First-principles data

PBE+D3(BJ) predicts that WMoTe4 [P21/m] has a shortest center-to-vertex distance in the Mo coordination polyhedron of 2.702 angstrom and a distance from molybdenum to the furthest atom in its first coordination sphere of 2.874 angstrom.
GGA-PBE gives In₂GaAlAs₄ [Pmm2] (+0.5% equibiaxial strain in (100)) a distance from indium to the furthest atom in its first coordination sphere of 2.662 angstrom and a strain perpendicular to the (100) plane of -0.316 %.
PET-OMAD-S (machine-learned potential) gives In3GaN3As [P3m1] (+4.5% shear strain between [0001] and [11-20]) an energy relative to the unstrained structure of 3.288 meV atom⁻¹ and a tangential stress of 1.282 GPa.
GGA-PBE gives InGaPSb [P3m1] (using the InAlPSb cell parameters) (remark: without LO-TO splitting) a top zone-centre optical mode of 312 cm-1.
r²SCAN predicts that K₂Mn₂O₃ [P2₁/c] has a maximum spin magnetic moment on a single atom of 4.360 μB.
DFT-LDA predicts that AlB2-type VB2 [P6/mmm] has a DOS within ~0.2 eV of EF of 0.385 states/eV per atom and an average electron speed at the Fermi level of 5.111 10⁵ m/s.
GGA-PBE gives rutile SnO₂ (biaxially strained by +1.5% in the (001) plane, cell otherwise fixed) a lowest optical-branch frequency at the BZ center (negative for an imaginary mode) of 124.5 cm-1.
rev-vdW-DF2 predicts that GeBi₄Te₇ [P3̄m1] (under 4 GPa pressure) has a volume of 30.6 Å3/atom.
rigid-ion Morse (force field) predicts that hexagonal Gd₂O₃ (-3% [11̄00] uniaxial strain) has an energy relative to the unstrained structure of -3.626 meV atom⁻¹ and a stress along the uniaxial loading direction (positive for tension) of 1.565 GPa.
GGA-PBE gives Ti₅Te₄ [I4/m] (under 2 GPa pressure) a dilatation ΔV/V of -2.679 %.
GGA-PBE gives rock-salt TiN (+3% equibiaxial strain in (001)) a calculated density of 5.118 g cm⁻³, an avg. NN distance rNN of 2.098 angstrom, a shortest center-to-vertex distance in the Ti coordination polyhedron of 2.098 angstrom, a distance from titanium to the furthest atom in its first coordination sphere of 2.187 angstrom and a strain perpendicular to the (001) plane of -1.215 %. In the lab, unstrained TiN (face-centred cubic, Fm-3m) shows a density of 5.43 g/cm³.
DFT-LDA predicts that In₂GaP₂Bi [P3m1] (biaxially strained by -1.5% in the (0001) plane, cell otherwise fixed) has a DOS within ~0.2 eV of EF of 0.029 states/eV per atom, an energy relative to the unstrained structure of 5.802 meV atom⁻¹ and a direction-averaged in-plane stress σip (positive for tension) of -2.423 GPa.
MACE-MPA-0 (machine-learned potential) gives SrTiO₃ [P4mm] a ΔE relative to R3m of 0.53 meV atom⁻¹.
r²SCAN predicts that FeSi-type OsSi has a volume of 13.5 Å3/atom. Experiment gives OsSi (P213) a volume of 13.22 Å³/atom (diffraction).
GGA-PBE predicts that BaMgTi₂O₆ [Amm2] (remark: without LO-TO splitting) has a top zone-centre optical mode of 791 cm-1.
DFT-LDA gives Ag6Cr2O8BrCl [P4mm] a ΔHf of -1.06 eV/atom.